Calculated properties

At the DFT-PBEsol level, the (010) surface of Fe3Co2 (Fmmm) (6.0 Å film) (remark: doubtful) shows a density of states within about 0.2 eV of the Fermi energy of 0.851 states/eV per atom and a spin polarization near the Fermi level of -64.15 %.
At the DFT-PBE level, Li<sub>2</sub>GeSeS<sub>2</sub> (Cc, monoclinic) shows an average distance from S to its 4 nearest neighbors of 2.419 Å and an average distance from Se to its 4 nearest neighbors of 2.485 Å.
According to MACE-MPA-0 (machine-learned potential), a neutral Si-site vacancy (site 8 of 9) in SnSi<sub>9</sub> (Cm, monoclinic) (30-atom cell, Sn-rich) has a formation enthalpy of 2.6 eV.
At the PBE+D3(BJ) level, rutile GeO2 (P42/mnm) shows an E<sub>form</sub> of -1.6 eV atom⁻¹. When GeO2 (P42/mnm) is measured, the formation enthalpy is -580.1 kJ/mol, or -2.004 eV/atom (298.15 K).
At the DFT-r2SCAN level, K<sub>3</sub>Na<sub>3</sub>Sb<sub>2</sub>O<sub>8</sub> (P2, monoclinic) shows a calculated bandgap energy of 2.6 eV.
At the HSE06@PBE level, an ultrathin sheet of InS (P6<sub>3</sub>/mmc, hexagonal) (2 layers) shows an ionization potential (IP) of 6.6 eV.
At the DFT (LDA) level, a neutral Cu interstitial defect in SiGe<sub>3</sub> (P-4m2, tetragonal) (32-atom cell) shows a calculated electronic gap between occupied and empty levels of 0.000 eV.
According to r2SCAN+rVV10, a neutral Ge vacancy (site 2 of 2) in HfGe2SiO8 (P2) (24-atom cell) has a total spin moment per cell of 4 μB and a highest spin magnetic moment among all atomic sites of 0.661 μB.
According to DFT-PBE, a P substitutional on Se (6-fold site) in SnGe<sub>2</sub>Se<sub>2</sub>Te (P3m1, trigonal) (25% P) has a lattice parameter a of 4.062 Å, a cell parameter along the c axis of 10.62 Å, an average bond length at the dopant site (6 nearest neighbors) of 2.780 Å and an atomic volume change ΔΩ/Ω<sub>0</sub> of -4.831 %.
At the SevenNet-0 (machine-learned potential) level, Mo<sub>2</sub>AsP (Pmn2<sub>1</sub>, orthorhombic) shows a bulk elastic modulus of 174 GPa.
According to PET-MAD-S 1.6 (machine-learned potential), a Hf substitutional on Ca in cubic Laves phase CaPt<sub>2</sub> (1 in 8) has a substitutional energy of 0.8 eV.
According to DFT-r2SCAN, a Si substitutional on Tl (site 1 of 2) in Cs<sub>2</sub>Tl<sub>2</sub>Cl<sub>3</sub>F<sub>3</sub> (R3m, rhombohedral) (1 in 6) has a total spin moment per cell of 1 μB and a highest spin magnetic moment among all atomic sites of 0.249 μB.